Calculated properties

Formula  Symmetry  Case  Method  Remark  Result  expt.
orthorhombic gallium  Cmce, orthorhombic  -4.5% (001) biaxial strain, out-of-plane dimension fixed  PET-OMAD-S (machine-learned potential)  -  frequency of the lowest Γ-point optical mode (negative values denote imaginary frequencies) 93.78 cm⁻¹  -
orthorhombic niobium phosphide  Pnma, orthorhombic  biaxially strained by +2.4% in the (100) plane  DFT-PBEsol  -  longest Nb–neighbour distance in the first coordination sphere 2.713 angstrom; strain perpendicular to the (100) plane -2.076 %  -
monoclinic AgCu<sub>4</sub>Al<sub>5</sub>  C2/m, monoclinic  +3.6% [010] uniaxial strain  PBEsol+D3  -  density of states within about 0.2 eV of the Fermi energy 0.220 states/eV per atom  -
rhombohedral Lu<sub>3</sub>AsSe<sub>3</sub>  R3m, rhombohedral  -  DFT-PBE  -  calculated lowest direct bandgap 0.987 eV  -
hexagonal W<sub>3</sub>PtS<sub>8</sub>  P-6m2, hexagonal  -  GFN1-xTB (tight binding)  -  density of states within about 0.4 eV of the Fermi energy 0.315 states/eV per atom  -
tetragonal YSc<sub>3</sub>GaN<sub>5</sub>  I4mm, tetragonal  same cell size and shape as YSc<sub>3</sub>InN<sub>5</sub>  rSCAN  -  calculated lowest direct bandgap 0.677 eV  -
tetragonal ordered Hf<sub>0.5</sub>Zr<sub>0.5</sub>O<sub>2</sub>  I4<sub>1</sub>/a, tetragonal  -  DFT-r2SCAN  -  mean atomic volume 11.2 Å3/atom  -
orthorhombic HfV<sub>3</sub>O<sub>8</sub>  Pmmm, orthorhombic  biaxially strained by +3% in the (001) plane  DFT-PBEsol  doubtful  density of states within about 0.4 eV of the Fermi energy 0.578 states/eV per atom; spin polarization near E<sub>F</sub> 97.63 %; energy difference ΔE with respect to the unstrained lattice 30.78 meV/atom  -
tetragonal YScN<sub>2</sub>  P4/mmm, tetragonal  -1.5% [100] uniaxial strain  DFT-PBEsol  -  frequency of the lowest Γ-point optical mode (negative values denote imaginary frequencies) -132.3 cm⁻¹  -
orthorhombic HfTi<sub>2</sub>VO<sub>8</sub>  Pmmm, orthorhombic  under uniaxial strain of -3% in the [001] direction, other dimensions fixed  DFT-PBEsol  -  magnetic moment per atom 0.08 μB per atom  -
tetragonal GeZrO<sub>3</sub>  I4/m, tetragonal  under 0.5 GPa pressure  RPBE  -  calculated E<sub>g</sub> 2.18 eV  -
monoclinic sodium carbonate  C2/m, monoclinic  biaxially strained by -0.75% in the (001) plane  DFT-PBE  without LO-TO splitting  ω<sub>max</sub>(Γ) 1411 cm⁻¹  Na2CO3 (C2/m): highest zone-centre phonon = 1425 cm⁻¹ (film, 80 K, infrared absorption)
tetragonal RbAg<sub>3</sub>BrICl<sub>2</sub>  P4/mmm, tetragonal  -  PET-OMat-S (machine-learned potential)  -  K<sub>0</sub> 22 GPa  -
triclinic Zn<sub>4</sub>S<sub>2</sub>SeTe  P1, triclinic  58% unlike-species pairs, P1 ordering  DFT-PBEsol  -  electron band mass 0.11 m₀  -
B2AlP2As  P3m1  -  PBEsol+SOC  -  calculated E<sub>g</sub> 0.43 eV  -
TaWTiN3  P-62m  -  DFT-PBEsol  -  density of states within about 0.4 eV of the Fermi energy 0.150 states/eV per atom; relative energy E<sub>rel</sub> (reference: P-6 ordering) 3.032 meV/atom  -
monoclinic Mg<sub>2</sub>ZnO<sub>3</sub>  C2/m, monoclinic  biaxially strained by -3% in the (010) plane  DFT-PBEsol  -  electron band mass 0.30 m₀  -
trigonal WSn<sub>3</sub>S<sub>7</sub>Se  P3m1, trigonal  -  DFT-PBEsol  -  density of states within about 0.4 eV of the Fermi energy 0.205 states/eV per atom  -
trigonal TiMoN<sub>2</sub>  P3m1, trigonal  -  RPBE+SOC  -  calculated E<sub>g</sub> 0.00 eV  -
Au2SiS3  Cc  -  PET-OMat-S (machine-learned potential)  without LO-TO splitting  ω<sub>max</sub>(Γ) 518 cm⁻¹  -
SbNbP2Cl2  P-6m2, #187  -  DFT (LDA)  -  density of states within about 0.2 eV of the Fermi energy 0.460 states/eV per atom  -
rhombohedral silver cobalt oxide  R-3m, rhombohedral  -  DFT-HSE06  -  calculated lowest direct bandgap 3.457 eV  -
monoclinic RbKH<sub>4</sub>N<sub>2</sub>  Pm, monoclinic  -  DFT-r2SCAN  -  electron band mass 0.41 m₀  -
orthorhombic NbPtSi<sub>2</sub>  Pmmm, orthorhombic  -  DFT-PBEsol  -  ΔE<sub>f</sub> -0.56 eV/atom  -